Formula	Symmetry	Case	experimental value	Method	Remark	Result
Mo	-	(001) film, about 8 Å thick, with Fe for the outermost Mo	-	HSE12s	doubtful	workfunction 4.47 eV
ferberite (iron(II) tungstate)	-	(001) slab, 4.9 Å thick film	-	DFT (r2SCAN)	-	nearest-neighbor distance averaged over all atoms 1.802 Å; slab thickness between the outermost nuclei 4.293 Å; shortest interatomic distance d_min 1.773 Å
AlB2-type hafnium diboride	P6/mmm	neutral O at an interstitial site (O_i), 24 atoms/cell	-	DFT (PBEsol)	-	DOS within ~0.4 eV of EF 0.150 states/eV per atom
CuTeSeCl	P21/c	sheet, 1 layer	-	r²SCAN+D4	-	conduction-band effective mass 1.45 m0
Sb4Te3	C2/m	Mo substituting for Sb (Mo_Sb) (site 4 of 4), 1 out of 24	-	PBEsol+DMFT	-	maximum long-time d-shell magnetic moment in the paramagnetic phase 2.704 Bohr magnetons; largest instantaneous d-shell magnetic moment 3.003 Bohr magnetons
Ga3Bi	P63/mmc	(0001) surface, 6.9 Å film	-	DFT (PBEsol)	-	nearest-neighbor distance averaged over all atoms 2.957 Å; slab thickness between the outermost nuclei 4.706 Å; shortest interatomic distance d_min 2.925 Å
NiSi	-	(001) film, about 8 Å thick, with Ti for the outermost Ni	-	MGGAC	-	DOS within ~0.2 eV of EF 0.599 states/eV per atom
ordered Ge0.25Si0.75	P3m1	neutral Ge vacancy defect (Vac_Ge) (site 2 of 2), 32-atom supercell, Ge-rich conditions	-	DFT (PBEsol)	-	E_form 3.12 eV
Nb3ScTa5	Imm2	-	-	PET-OMAD-S (machine-learned potential)	-	volume per atom 18.0 Å^3/atom
ferroelectric alpha-potassium tetrabromozincate	-	neutral K vacancy defect (Vac_K) (site 2 of 2), 28 atoms/cell	-	DFT (r2SCAN)	-	average outward displacement of the defect's nearest neighbors 0.089 Å; maximum host-atom displacement Δr_max 0.582 Å
CaPtSr	F-43m	neutral Sr-on-Ca antisite (Sr_Ca), 48-atom cell, chemical potentials of the pure elements	-	DFT-LDA	doubtful: it includes the strain energy of another functional's geometry	E_form -0.03 eV
CaCoF4	I41/a	(001) surface, 8.2 Å film	-	DFT (PBEsol)	-	largest single-site spin moment (m_max) 2.543 Bohr magnetons
CuFe2Ni9	P4/mmm	neutral H at an interstitial site (H_i), 48-atom cell, chemical potentials of the pure elements	-	DFT (r2SCAN)	doubtful: it includes the strain energy of another functional's geometry	E_form 0.09 eV
F3Nb2O2(001)	C2/c	13.4 Å thick film	-	hybrid DFT (HSE06)	-	DOS within ~0.2 eV of EF 0.263 states/eV per atom
AgSSeY(10-11)	R-3m	11.2 Å thick film	-	DFT (r2SCAN)	-	nearest-neighbor distance averaged over all atoms 2.607 Å; slab thickness between the outermost nuclei 10.81 Å; shortest interatomic distance d_min 2.491 Å
PtSi4P4	P1	Ga substituting for Si (site 4 of 4), 1 in 16	-	DFT (r2SCAN)	-	energy of substitution -0.36 eV
P3Pd7ScSr2	I-4m2	K substituting for Sr (K_Sr), 1 out of 4	-	hybrid DFT (HSE06)	-	energy of substitution 2.43 eV
dihafnium silicide (Hf2Si)	I4/mcm	-	formation enthalpy = -188.3 kJ/mol	r²SCAN+SOC	doubtful: it includes the strain energy of another functional's geometry	E_form -0.79 eV/atom
W3Mo2S10	Cm	-	-	PET-OMAD-S+D3(BJ) (machine-learned potential)	-	bulk elastic modulus 83 GPa
NbV2Mo	P4/mmm	(110) surface, 4.3 Å film	-	DFT (PBEsol)	-	workfunction 4.58 eV
BS5Y6(010)	C2/m	11.6 Å thick film	-	DFT (r2SCAN)	-	workfunction 2.38 eV
Sr2NiCuP2	P-6m2	neutral P vacancy (next to 3 Cu), 24-atom cell	-	PBEsol+DMFT	-	maximum long-time d-shell magnetic moment in the paramagnetic phase 0.081 Bohr magnetons; largest instantaneous d-shell magnetic moment 0.925 Bohr magnetons
litharge (lead monoxide)	-	Ti substituting for Pb (Ti_Pb), 1 out of 16	undoped PbO (tetragonal alpha-PbO, P4/nmm): band gap = 1.9 eV (optical measurement)	hybrid DFT (HSE06)	-	computed largest Eg near the Fermi energy 1.743 eV; computed E_gap (HOMO-LUMO) 0.289 eV
AuS4V2(110)	Imm2	9.2 Å thick film	-	DFT (r2SCAN)	-	workfunction 4.84 eV